Calculated properties

AK13 run on C2H18CdN2O12S2 (space group P-1), -0.8% biaxial strain in the (001) plane finished: calculated smallest direct gap = 6.600 eV
AM05 run on Ti6C5Se (space group No. 12) (remark: doubtful: it includes the strain energy of another functional's geometry) finished: formation energy = -0.83 eV per atom
MACE-MPA-0 (machine-learned potential) run on AuGaSnSe4 (space group No. 82) finished: bulk modulus = 29 GPa
PBEsol run on high-pressure clinoenstatite (magnesium metasilicate), +1.8% shear, axes [001] and [010] finished: mean electron effective mass = 0.41 electron masses
HSE06 run on Co4Ni4N (space group I4/mmm), +3.6% uniaxial strain along [001] (remark: doubtful) finished: energy relative to the unstrained cell = 8.843 meV/atom, uniaxial stress, positive in tension = 7.347 GPa
PBEsol run on Cu3AsS4 (space group No. 38) (remark: doubtful: it relaxed to a cell whose proportions differ from the given one's by over 8%) finished: reflectance at 589 nm = 32.54 %, refractive index at 589 nm = 2.265, extinction coefficient at 589 nm = 1.664, refractive index at 193 nm = 2.085, extinction coefficient at 193 nm = 1.887 [observed: Cu3AsS4 (enargite, Pmn21): refractive index = 3.12 (greatest principal value)]
PBEsol run on BaGeSi (space group P213) finished: volume = 26.1 Å³ per atom
LDA run on C12H10Cl2HgN2O4 (space group No. 2) (remark: doubtful) finished: hole mass (harmonic mean over directions) = 1.918 m_e
optPBE-vdW run on cubic cobalt monogermanide finished: formation energy = -0.15 eV per atom
r2SCAN run on YScSe (space group No. 129), (001) plane strained biaxially by +1.6%, remaining dimensions unchanged finished: calculated band gap = 0.00 eV
GW (G₀W₀@r2SCAN) run on orthorhombic bismuth(III) selenide, biaxially strained by +0.75% in the (001) plane finished: calculated band gap = 1.42 eV [observed: unstrained Bi2Se3 (quintuple-layer structure, R-3m): band gap = 0.3 eV (ARPES)]
PBEsol run on PbLaBiZrO6 (space group No. 146) finished: onset of strong absorption (10 per μm) = 3.308 eV, reflectance at 589 nm = 20.55 %, refractive index at 589 nm = 2.658, extinction coefficient at 589 nm = 0.000, refractive index at 193 nm = 2.019, extinction coefficient at 193 nm = 1.863
r2SCAN run on MnAg8Cu2 (space group No. 12) finished: mean distance from the Ag site to its 12 nearest neighbours = 2.845 Å
r2SCAN run on Ge3Si3N8 (space group P-6) finished: shear modulus (Hill average) = 107.2 GPa, Young's modulus (Hill average) = 276.9 GPa, elastic constant C11 = 367.4 GPa, elastic constant C12 = 177.9 GPa, elastic constant C13 = 102.4 GPa
r2SCAN+D3(BJ) run on MgZn2O3 (space group P3m1), -1.2% uniaxial strain along [11-20] finished: calculated band gap = 1.69 eV [observed: MgZn2O3 (alloy, P63mc): band gap = 3.99 eV (film, optical transmission)]
PBEsol run on CsNaPo (space group No. 129) finished: lowest optical phonon at the zone centre (negative if imaginary) = 37.64 cm⁻¹, mean electronic relative permittivity = 5.053, onset of strong absorption (10 per μm) = 2.556 eV, reflectance at 589 nm = 21.87 %, refractive index at 589 nm = 2.729, extinction coefficient at 589 nm = 0.255
r2SCAN run on KInCl3 (space group R3) finished: formation energy = -1.66 eV per atom
sX-LDA run on Sb2Se2S (space group R3m) finished: calculated band gap = 0.38 eV [observed: Sb2Se2S (alloy, Pnma): band gap = 1.25 eV (nanostructure, optical absorption)]
MACE-MPA-0 (machine-learned potential) run on Li5SbO4 (space group No. 12) finished: formation energy = -1.77 eV per atom
B3PW91 run on MgAl2SnO6 (space group P-3m1) finished: calculated band gap = 1.80 eV
MN12-L run on Pt5Au (space group P-62m), on the lattice of Pt5Cu finished: density of states within about 0.2 eV of the Fermi level = 1.477 states/eV per atom
RPA@r2SCAN run on YSc2Se3 (space group No. 164) finished: formation energy = -1.82 eV per atom
HSE06 run on magnesium indium oxide (space group No. 64) finished: calculated smallest direct gap = 2.264 eV
PET-OMat-S (machine-learned potential) run on YCoGa5 (space group No. 123) finished: volume = 17.5 Å³ per atom